First-principles data

InLiO [P4/mmm], +1.6% (110) biaxial strain, out-of-plane dimension fixed by LDA (remark: without LO-TO splitting) -> maximum zone-center phonon frequency (no LO-TO splitting) 371 cm-1
ZnCr2O4 [Fd-3m], +1.2% biaxial strain in the (001) plane by optB86b-vdW+U (remark: not the ground state) -> magnetic moment per atom 0.86 μB/atom
InBiS2 [P3m1] by rev-vdW-DF2 -> length of lattice vector a 4.627 Å, c-axis length 7.920 Å, D_calc 4.388 g/cm^3, mean nearest-neighbor separation 2.688 Å
Ta3VO10 [Amm2], (100) plane strained biaxially by +0.75% by PBE -> d_max from V to its first coordination shell 1.973 Å, out-of-plane strain normal to (100) -0.060 %
ordered In0.5Ga0.5S [P-6m2], at a pressure of 2 GPa by PBE+D3(BJ) -> softest optical mode frequency at q = 0 (negative if unstable) 28.49 cm-1
TiO2 [P6_222] by PBEsol -> effective mass of electrons 1.15 m_0 [experiment: TiO2 (anatase, I41/amd): electron mass = 1 m_e (approximate)]
elpasolite Cs2NaYCl6, at a pressure of 0.5 GPa by GLLB-SC -> effective mass of electrons 1.32 m_0
VO2 [P2_1/c] by PBEsol -> mean atomic volume 9.0 A^3/atom [experiment: volume = 9.84 Å³/atom (diffraction)]
CuPt-ordered Ga0.5Al0.5As, at a pressure of 3 GPa by RPBE -> calculated energy band gap 1.42 eV
In5Ga3 [C2/m] by SevenNet-0 (machine-learned potential) (remark: doubtful) -> softest optical mode frequency at q = 0 (negative if unstable) -58.26 cm-1
ScAsSe2Te [R3m] by PBE+D3(BJ) (remark: doubtful: the gap is so narrow that the bands may be inverted) -> effective mass of electrons 0.57 m_0
SnPbSeTe [R3m] by PBEsol -> calculated lowest direct bandgap 0.177 eV
Ge5Si [Imm2], -3% uniaxial strain along [100] by LDA -> calculated energy band gap 0.17 eV
CrCS [Pmn21], -1% uniaxial strain along [001] by r2SCAN -> D(E) averaged from about 0.2 eV below to about 0.2 eV above EF 0.587 states/eV per atom
Sc3Ga5BAl3N12 [P31m], (10-10) plane strained biaxially by -3% by PBE0 -> calculated energy band gap 4.18 eV
La2GeSiO7 [Cm] by PBE -> mean atomic volume 15.6 A^3/atom